{"compound": "NaLiSn₂Cl₆", "space_group": "R3, #146", "method": "HSE06", "remark": "without LO-TO splitting", "highest Γ-point phonon frequency [cm-1]": 276}
{"compound": "Na₃Ag₂AuC₆", "space_group": "C2/m, #12", "method": "HSE06", "calculated energy band gap [eV]": 1.89}
{"compound": "GeHfO₄", "space_group": "Cmmm, #65", "method": "HSE06", "calculated minimum direct energy gap [eV]": 3.392}
{"compound": "ZnCdS2", "space_group": "P-4m2", "method": "LDA", "remark": "doubtful", "ε_∞ (isotropic average)": 6.470, "mean long-wavelength refractive index": 2.544}
{"compound": "antiperovskite tetramanganese nitride", "space_group": "Pm3̄m, #221", "system": "at 12 GPa", "experiment": "Mn4N (Pm-3m) at ambient pressure: volume = 11.57 Å³/atom (diffraction)", "method": "PBEsol", "average volume per atom [Å³ per atom]": 9.6}
{"compound": "Cs₂PdF₆", "space_group": "P3̄m1, #164", "system": "at 5 GPa", "method": "r²SCAN", "static dielectric constant": 4.9}
{"compound": "Ag2ZnSiO4", "space_group": "Pc", "system": "+1.5% biaxial strain in the (001) plane", "method": "HSE06", "calculated energy band gap [eV]": 2.24}
{"compound": "AuGaSe₂", "space_group": "P1, #1", "method": "rev-vdW-DF2", "hole effective mass (harmonic mean over directions) [m0]": 0.660}
{"compound": "Hf₂Pd₃Ag", "space_group": "P4mm, #99", "system": "+1% uniaxial strain along [001], other dimensions held", "method": "r²SCAN", "remark": "without LO-TO splitting", "highest Γ-point phonon frequency [cm-1]": 180}
{"compound": "V4Mo3W", "space_group": "Fmmm", "method": "SevenNet-0 (machine-learned potential)", "remark": "doubtful: it relaxed to a cell whose proportions differ from the given one's by over 8%", "formation energy [eV per atom]": -0.08}
{"compound": "Mg2Zn2S3Te", "space_group": "Cmmm", "system": "on the lattice of Mg2Cd2S3Te", "method": "AM05", "density of states within about 0.2 eV of the Fermi energy [states/eV per atom]": 0.138}
{"compound": "Co₄HfZrGe₄", "space_group": "Cmmm, #65", "method": "LDA (VWN)", "calculated energy band gap [eV]": 0.00}